orthorhombic osmium diantimonide [Pnnm] by B3LYP → lattice parameter a 6.010 Å, b-axis length 6.795 Å, c-axis lattice parameter 3.298 Å [measured: a = 5.941, b = 6.687, c = 3.211 Å (diffraction, on the paper's own axes)]
orthorhombic CsCdAuS2 [Cmme] by DFT (PBEsol) → lattice parameter a 6.544 Å, b-axis length 13.787 Å, c-axis lattice parameter 6.083 Å [measured: a = 6.583, b = 14.055, c = 6.037 Å (diffraction, on the paper's own axes)]
orthorhombic chromium(II) orthosilicate [Fddd] by BLYP → lattice parameter a 5.811 Å, b-axis length 10.403 Å, c-axis lattice parameter 11.014 Å [measured: a = 5.701, b = 9.585, c = 11.165 Å (diffraction, on the paper's own axes)]
alpha-dibismuth trimolybdenum dodecaoxide by revTPSS → lattice parameter a 7.735 Å, b-axis length 11.417 Å, c-axis lattice parameter 11.977 Å, β 114.71 degrees